Computed values

## orthorhombic Ti-Ni compound TiNi5 in No. 65
DFT-LDA results
remark: doubtful: it includes the strain energy of another functional's geometry
formation energy from the elements: -0.3 eV per atom

## tetragonal WGe2 (tungsten germanide) in No. 139, -0.5% [110] uniaxial strain
optB88-vdW results
mean atomic volume: 16 Å³ per atom

## tetragonal AlBAs2 in No. 115
r2SCAN+D3(BJ)-ATM results
mean atomic volume: 18 Å³ per atom

## MoSi2-type Au2Al in No. 139, +2% (110) biaxial strain
r2SCAN+SOC results
electronic density of states near the Fermi level (within about 0.2 eV): 0.221 states/eV per atom
average v_F: 12.01 10⁵ m/s
average in-plane normal stress (+ tensile, − compressive): 2.797 GPa

## monoclinic ordered In0.25Al0.75As0.25Sb0.75 in No. 8, under 1 GPa
HSE06 hybrid DFT results
lattice constant a: 14.29 Å
b-axis length: 4.314 Å
c lattice constant: 7.484 Å
ρ_calc: 4.650 g cm⁻³
mean nearest-neighbour distance: 2.584 Å
smallest first-neighbour distance of arsenic: 2.470 Å

## cubic LiAg2AlF6 (lithium silver aluminum fluoride) in No. 225
DFT (PBEsol) results
mean atomic volume: 11 Å³ per atom

## tetragonal BaZrN2 (barium zirconium nitride) in No. 129, under 8 GPa
DFT (PBEsol) results
remark: without LO-TO splitting
highest phonon wavenumber at q = 0 (without LO–TO splitting): 743 1/cm

## triclinic In2Ga4NP4As in No. 1, -1% (100) biaxial strain
HSE06 hybrid DFT results
remark: without LO-TO splitting
highest phonon wavenumber at q = 0 (without LO–TO splitting): 561 1/cm

## GaAl2N3 in P-3m1
GLLB-SC results
computed E_g^dir: 5.856 eV
experiment: GaAl2N3 (alloy, P63mc): band gap 4.87 eV (film, optical transmittance and reflectance)

## In4GaAsBi4 in Imm2
DFT (PBEsol) results
electronic density of states near the Fermi level (within about 0.2 eV): 0.109 states/eV per atom
Hill shear modulus: 15.69 GPa
VRH Young's modulus: 41.62 GPa
Poisson's ratio (Hill): 0.326
isotropic aggregate V_P: 2.967 km s⁻¹
speed of sound (shear waves, polycrystal): 1.507 km s⁻¹

## macedonite (PbTiO3), ε = +2% along [100], all other strain components zero
r2SCAN meta-GGA results
remark: doubtful: two programs disagree under PBEsol
smallest first-neighbour distance of oxygen: 1.735 Å

## monoclinic Ag2CdGeS2Se2 in No. 5
PET-MAD-S 1.6 (machine-learned potential) results
Debye temperature from elastic wave velocities: 188.0 K

## monoclinic AlB2N3 in No. 8, under biaxial strain of +2% in the (001) plane, other dimensions fixed
PBEsol0 results
computed E_g^dir: 5.205 eV

## monoclinic Rh-Ni compound Rh4Ni in No. 12
DFT (PBEsol) results
net magnetic moment μ: 0.1 Bohr magnetons per atom

## La6Al3ZnCd2 in Cmmm
HSE06 hybrid DFT results
mean atomic volume: 29 Å³ per atom

## Cd3Mg2STe4 in Imm2
r2SCAN meta-GGA results
ρ_calc: 4.745 g cm⁻³
mean nearest-neighbour distance: 2.739 Å
lattice constant a: 4.528 Å
b-axis length: 4.529 Å
c lattice constant: 31.68 Å
average distance from the Mg site to its 4 nearest neighbors: 2.790 Å

## tetragonal Fe-Co-Pt-Ni compound Fe2CoPtNi2 in No. 99
PET-OMat-S (machine-learned potential) results
Hill shear modulus: 69.13 GPa
VRH Young's modulus: 183.2 GPa
elastic tensor component C11: 306.4 GPa
elastic tensor component C12: 78.60 GPa
elastic tensor component C13: 146.7 GPa
elastic tensor component C33: 217.9 GPa

## NaAuBaSe2 in P2/c, on the lattice of NaAuPbSe2
HSE06 hybrid DFT results
computed bandgap energy: 2.7 eV

## orthorhombic Hf3TaC4 (hafnium tantalum carbide) in No. 47
PET-OMAD-S (machine-learned potential) results
remark: without LO-TO splitting
highest phonon wavenumber at q = 0 (without LO–TO splitting): 671 1/cm

## monoclinic KAsF4 in No. 5
PET-MAD-S 1.6 (machine-learned potential) results
formation energy from the elements: -2.6 eV per atom

## tetragonal MgCu2GeSe4 in No. 121, +3% [001] uniaxial strain
DFT (PBEsol) results
remark: doubtful: the gap is so narrow that the bands may be crossed or inverted
computed bandgap energy: 0.0 eV

## trigonal Mo-W compound Mo5W4 in No. 164
DFT (PBEsol) results
resistivity ρ at 300 K: 6 μΩ cm

## MoCo5 in Cmmm, on the lattice of MoPd5
BLYP results
remark: doubtful
electronic density of states near the Fermi level (within about 0.2 eV): 1.726 states/eV per atom
spin polarisation near the Fermi level: -52.61 %
maximum atom-resolved spin moment: 1.568 μ_B

## monoclinic SnWMoS6 (tin tungsten molybdenum sulfide) in No. 8
SCAN+rVV10 results
mean atomic volume: 20 Å³ per atom